Q: What does vdW-DF give for Nb₃Te₄ in P6₃/m?
A: The average DOS within approximately ±0.4 eV of the Fermi level is 0.531 states/eV per atom.

Task: estimate the DFT (LDA) result for AlAs₄GaN₃P₃ in P3m1.
Answer: average DOS within approximately ±0.4 eV of the Fermi level 0.232 states/eV per atom

Task: estimate the DFT-PBEsol result for AsAu₆O₈P in P23 (remark: doubtful).
Answer: average DOS within approximately ±0.4 eV of the Fermi level 0.352 states/eV per atom

Q: What does MS2 give for Al₇LaN₈ in P4/mmm?
A: The average DOS within approximately ±0.4 eV of the Fermi level is 0.067 states/eV per atom.

Q: What does DFT-PBEsol give for W5Ge3 in P63/mcm (+1% biaxial strain in the (10-10) plane, other dimensions held)?
A: The average DOS within approximately ±0.4 eV of the Fermi level is 0.707 states/eV per atom, the ΔE vs. the undeformed cell is 5.163 meV atom⁻¹ and the average in-plane normal stress (+ tensile, − compressive) is 5.221 GPa.

Q: What does DFT (LDA) give for Zr3O in R32 (-1% uniaxial strain along [11-20])?
A: The average DOS within approximately ±0.4 eV of the Fermi level is 0.634 states/eV per atom, the ΔE vs. the undeformed cell is 0.832 meV atom⁻¹ and the uniaxial stress (tension positive) is -1.487 GPa.

Q: What does r²SCAN+SOC give for AlMo₂N₆Zr₃ in P3m1 (uniaxial strain ε = +3% along [0001])?
A: The average DOS within approximately ±0.4 eV of the Fermi level is 0.328 states/eV per atom.

Q: What does rev-vdW-DF2 give for Nb₄S₃Te₅ in Pm?
A: The average DOS within approximately ±0.4 eV of the Fermi level is 0.596 states/eV per atom.

Q: What does DFT-PBEsol give for Ni₃PdRu₄Si₄ in Pm (uniaxial strain ε = +0.5% along [010])?
A: The average DOS within approximately ±0.4 eV of the Fermi level is 0.717 states/eV per atom, the ΔE vs. the undeformed cell is 0.228 meV atom⁻¹ and the uniaxial stress (tension positive) is 1.265 GPa.

Task: estimate the DFT-PBE result for Cr₂Ta in P6₃/mmc ((112̄0) biaxial strain, ε = -1.2%).
Answer: average DOS within approximately ±0.4 eV of the Fermi level 0.981 states/eV per atom, ΔE vs. the undeformed cell 4.946 meV atom⁻¹ and average in-plane normal stress (+ tensile, − compressive) -4.624 GPa

Task: estimate the DFT-PBE result for a sheet of nickel(II) oxide (same cell size and shape as SnO).
Answer: average DOS within approximately ±0.4 eV of the Fermi level 0.869 states/eV per atom, degree of spin polarisation around E_F -48.01 % and largest local magnetic moment (spin contribution) 0.926 μB

Q: What does DFT-PBEsol give for MoNbO₄ in C2/m (+2.4% biaxial strain in (010), no Poisson relaxation)?
A: The average DOS within approximately ±0.4 eV of the Fermi level is 0.334 states/eV per atom, the ΔE vs. the undeformed cell is 16.12 meV atom⁻¹ and the average in-plane normal stress (+ tensile, − compressive) is 9.475 GPa.

Task: estimate the DFT-r2SCAN result for CN₂Nb₂Ta in C2/m (at 8 gigapascals).
Answer: average DOS within approximately ±0.4 eV of the Fermi level 0.401 states/eV per atom

Task: estimate the r²SCAN+rVV10 result for C₂N₄Nb₄TaV in Cm.
Answer: average DOS within approximately ±0.4 eV of the Fermi level 0.470 states/eV per atom

Task: estimate the AM05 result for Co₆Ge₃Si₃Zr in P6̄m2.
Answer: average DOS within approximately ±0.4 eV of the Fermi level 0.699 states/eV per atom

Task: estimate the DFT-PBE result for β-silver(I) telluride ((010) biaxial strain, ε = +0.8%) (remark: doubtful).
Answer: average DOS within approximately ±0.4 eV of the Fermi level 0.081 states/eV per atom

Task: estimate the DFT-PBE result for Ni2In-type GaMnPt (spin-paired calculation).
Answer: average DOS within approximately ±0.4 eV of the Fermi level 1.766 states/eV per atom and energy difference ΔE with respect to the ferromagnetically initialised state 1061 meV per Mn atom

Q: What does DFT-PBE give for L10 CoPt in P4/mmm (spins ferromagnetic)?
A: The average DOS within approximately ±0.4 eV of the Fermi level is 1.163 states/eV per atom, the degree of spin polarisation around E_F is -64.54 % and the largest local magnetic moment (spin contribution) is 2.010 μB.
In the lab, CoPt (P4/mmm) shows an ordered moment of 1.7 μB (for Co, on a powder).

Q: What does rVV10 give for Pd₂S₂SeTe in P2₁ (at 4 gigapascals)?
A: The average DOS within approximately ±0.4 eV of the Fermi level is 0.555 states/eV per atom.

Q: What does WC give for NiPdSi₂ in P2₁/m ((001) biaxial strain, ε = +1.5%)?
A: The average DOS within approximately ±0.4 eV of the Fermi level is 0.294 states/eV per atom.

Q: What does DFT-PBE give for Br₂LiN₂Sc in P2₁/c (same cell size and shape as LiScN₂Cl₂)?
A: The average DOS within approximately ±0.4 eV of the Fermi level is 0.361 states/eV per atom.

Q: What does DFT-PBEsol give for N₂WZr in P6̄?
A: The average DOS within approximately ±0.4 eV of the Fermi level is 0.167 states/eV per atom.

Task: estimate the DFT-PBEsol result for orthorhombic La-123 ((001) biaxial strain, ε = +2%) (remark: doubtful).
Answer: average DOS within approximately ±0.4 eV of the Fermi level 0.398 states/eV per atom and ΔE vs. the undeformed cell 8.196 meV atom⁻¹

Q: What does vdW-DF-cx give for Co₇Ge₃Si₃Ti₄ in R3m?
A: The average DOS within approximately ±0.4 eV of the Fermi level is 0.728 states/eV per atom.